Calculated properties

Crystal, Symmetry, Case, Theory, Remark, Result, experiment
Pt5Ga3, Pbam, -2% [001] uniaxial strain, HSE06, -, volume 14.8 Å³/atom, unstrained Pt5Ga3 (Cmmm): volume 14.74 Å³/atom (diffraction)
Hg5SSeTe3, R3m, -, revTPSS, doubtful: it includes the strain energy of another functional's geometry, formation energy -0.09 eV/atom, -